| Formula | Space group | Case | Functional | Calculated smallest direct gap [eV] | measured |
|---|---|---|---|---|---|
| GaBAs2 | P-4m2 | - | RPBE | 0.754 | - |
| h-BN | P6₃/mmc | under biaxial strain of -2.25% in the (0001) plane | GW (G0W0 from PBE) | 5.193 | BN (hexagonal layered, P63/mmc): smallest direct gap = 6.36 eV (film, 300 K, photocurrent excitation spectroscopy) |
| SnCdO₂ | P4/nmm | - | DFT (LDA) | 1.127 | - |
| alpha-LiIO₃ | - | under biaxial strain of +2% in the (0001) plane, other dimensions fixed | PW91 | 2.841 | - |
| ordered WSe₁.₇₅S₀.₂₅ | - | freestanding sheet | DFT (r2SCAN) | 1.673 | - |
| YCdInO₄ | R3m | at 7.5 GPa | HSEsol | 2.485 | - |
| LiNbO3-type ZnGeO₃ | - | under biaxial strain of +1% in the (0001) plane | HSE06@PBE | 3.366 | - |
| Lu2ScAlO6 | I4/m | at 6 GPa | DFT-PBEsol | 3.533 | - |
| NaGe3P3 | Pmc21 | -3% biaxial strain in the (001) plane, other dimensions held | HSE03 | 2.095 | - |
| diamond (C) | - | under biaxial strain of -1% in the (001) plane | DFT (r2SCAN) | 5.799 | unstrained C (diamond, Fd-3m): smallest direct gap = 7.4 eV (300 K) |
| ordered Ge₁.₅Si₁.₅N₄ | C2 | under biaxial strain of +2% in the (010) plane | PBE0@PBE | 5.067 | - |
| PbZnSSe | P6₃mc | lattice fixed to that of PbCdSSe | HSE06@PBE | 1.569 | - |